DFT results

GGA-PBE predicts that cotunnite (lead(II) chloride) [Pnma] (+3.6% biaxial (010) strain at constant perpendicular cell length) has a calculated minimum direct band gap of 3.698 eV. Measurements on PbCl2 (Pnma) find a band gap of 4.86 eV (probably a direct gap, at an unstated temperature, from optical spectra, on microcrystals embedded in NaCl).
rev-vdW-DF2 predicts that PbGeAs2 [R3m] has an average volume per atom of 30.8 A^3/atom.
PBE+U predicts that KNa4MnO4 [Pmn21] has a cell parameter a of 8.459 Å, a b lattice parameter of 5.999 Å and a c lattice constant of 5.996 Å.
HSE gives ordered Ge0.25Si0.75 [P3m1] a calculated bandgap energy of 1.14 eV.
GGA-PBEsol gives ordered Zr0.75Ti0.25Zn2 [R3m] ([0001] axis strained uniaxially by +2.25%) an average volume per atom of 15.8 A^3/atom.
GGA-PBEsol predicts that bismutocolumbite (bismuth niobate) (under +4.5% shear between [100] and [010]) has a mean nearest-neighbour distance of 1.949 Å, a smallest first-neighbour distance of bismuth of 2.141 Å and a largest Bi–ligand distance in the first coordination shell of 2.328 Å.
MACE-MPA-0 (machine-learned potential) predicts that ordered Mg2Ge0.5Sn0.5O4 [P3m1] has an E_f of -2.32 eV atom⁻¹.
MACE-MPA-0 (machine-learned potential) predicts that ordered MgIn0.5Ga0.5AlO4 [Pm] has a VRH shear modulus G of 68.46 GPa and an aggregate Young's modulus Y (VRH) of 180.1 GPa.
LDA gives CLYC (CLYC) (at p = 3 GPa) an average volume per atom of 24.0 A^3/atom. When Cs2LiYCl6 (Fm-3m) at ambient pressure is measured, the volume is 28.82 Å³/atom (diffraction).
GGA-PBEsol predicts that anticotunnite cesium selenide (initial space group P21/c) has an average volume per atom of 42.7 A^3/atom.
GGA-PBEsol predicts that ReO3-type tungsten(VI) oxide (uniaxial [111] strain of +2.4%, laterally clamped) has an elastic strain energy of 7.758 meV/atom and a stress along the uniaxial loading direction (positive for tension) of 7.866 GPa.
PBE+D3 predicts that Al4AsPSb2 [Pm] has an average volume per atom of 25.5 A^3/atom.
r²SCAN predicts that bismuth [Fm-3m] has an average volume per atom of 31.4 A^3/atom. Experimentally, Bi (R-3m) has a volume of 35.39 Å³/atom (diffraction).
LDA gives FeCrCN [P3m1] (biaxial ε_∥ = -0.8%, (0001) plane) a calculated bandgap energy of 0.00 eV.
GGA-PBEsol predicts that intermetallic MoFeCu2 [Pmmm] has an electronic density of states near the Fermi level (within about 0.4 eV) of 0.780 states/eV per atom and a max. atomic spin moment m_s of 1.899 Bohr magnetons.
GGA-PBE predicts that indium gallium phosphide (InGa2P3) [Cmc2_1] has a largest Ga–ligand distance in the first coordination shell of 2.415 Å.
GGA-PBEsol gives an isolated sheet of MgP2TiS6 (remark: not the ground state) a net magnetic moment μ of 0.17 μB per atom.
HSE gives zinc-blende SiGe [F-43m] a calculated minimum direct band gap of 2.350 eV.
GGA-PBE gives nickel zinc indium antimonide (NiZnInSb) [P3m1] an E_f of -0.13 eV atom⁻¹.
GGA-PBE gives α-TeVO4 [P2_1/c] ([100] axis strained uniaxially by +3%) (remark: doubtful) an electron effective mass of 2.22 m₀.
GGA-PBEsol predicts that Au4PbSnP4 [Amm2] (remark: doubtful: it includes the strain energy of another functional's geometry) has an E_f of -0.14 eV atom⁻¹.
GGA-PBE predicts that intermetallic FePt2Al [P4/mmm] has a net magnetic moment μ of 0.75 μB per atom.
GGA-PBEsol gives Y2GaBAs4 [Pm] a mass density of 5.319 g/cm3, a mean nearest-neighbour distance of 2.368 Å, a cell parameter a of 5.703 Å, a b lattice parameter of 3.817 Å, a c lattice constant of 8.004 Å and a β (conventional cell) of 91.25 degrees.
GGA-PBE predicts that ordered CsCl0.25Br0.75 [Cmmm] (remark: doubtful) has a directional harmonic mean hole mass ⟨1/m_h*⟩⁻¹ of 1.573 m₀.
HSE06@PBE gives zirconium disulfide [P-3m1] (-2.25% biaxial (0001) strain at constant perpendicular cell length) a calculated minimum direct band gap of 2.350 eV.
HSE06@PBE predicts that beta-gallium(II) sulfide [P6_3/mmc] (+3% biaxial (0001) strain at constant perpendicular cell length) has a calculated minimum direct band gap of 1.871 eV. As measured, unstrained GaS (P63/mmc) has a smallest direct gap of 2.83 eV (single crystal, 298 K, E0 reflection peak at zone centre, possibly excitonic, same for both polarizations).
LDA predicts that zinc mercury sulfide (Zn5HgS6) [P3m1] (lattice fixed to that of Cd5HgS6) has an electron effective mass of 0.07 m₀.
GGA-PBEsol predicts that LiNbNCl [P-6m2] has a cell parameter a of 3.033 Å, a c lattice constant of 13.17 Å, a mass density of 4.728 g/cm3, a mean nearest-neighbour distance of 2.297 Å, a smallest first-neighbour distance of niobium of 2.166 Å and a largest Nb–ligand distance in the first coordination shell of 2.556 Å.
PBE0@PBE gives cubic BaCl2 [Fm-3m] a calculated minimum direct band gap of 7.710 eV.
GGA-PBE gives scandium indium nitride (Sc2InN3) [P-3m1] (at p = 1.5 GPa) a static dielectric constant of 47.7.
LDA gives tin disulfide [Fd-3m] a calculated bandgap energy of 1.02 eV. In experiments on SnS2 (hexagonal, P-3m1), the band gap is 2.3 eV.
PET-MAD-S 1.6 (machine-learned potential) gives ZrVSiGe [Pm] a compression modulus of 139 GPa.